| compound | space group | case | expt. | method | result |
|---|---|---|---|---|---|
| tetragonal MnRbTe$_{2}$ | I$\bar{4}$m2 | +3% isotropic strain within the (001) plane | - | PET-OMat-S (machine-learned potential) | ΔE vs. the undeformed cell 3.247 meV atom⁻¹; direction-averaged in-plane stress σ$_{ip}$ (positive for tension) 0.511 GPa |
| orthorhombic Mo$_{3}$WS$_{8}$ | Imm2 | under uniaxial strain of +1.5% in the [100] direction, other dimensions fixed | - | GFN1-xTB (tight binding) | m$_{e}$* 0.81 m_0 |
| LaAlO3 | Imma | at 2 GPa | LaAlO3 (Pm-3m) at ambient pressure: volume 11.08 Å³/atom (diffraction) | PBEsol | cell volume per atom 10.7 A^3/atom |
| orthorhombic BaK$_{2}$Si$_{4}$ | Ima2 | +0.8% [010] uniaxial strain | - | PBE | longest Si bond length in the first coordination shell 2.468 angstrom; mean lateral strain ε$_{lat}$ -0.272 % |